At the DFT-PBEsol level, Ti₇C₃N₄ (space group #107) (under 3 GPa pressure) shows a cell volume per atom of 9 A^3/atom.
According to DFT-r2SCAN, GdRu₂Ge₂ (space group #139) (remark: doubtful) has a magnetic moment per atom of 1.4 μB per atom. When GdRu2Ge2 (I4/mmm) is measured, the saturation moment per atom is 1.4 μB (in a saturating field, 2 K, vibrating-sample magnetometry).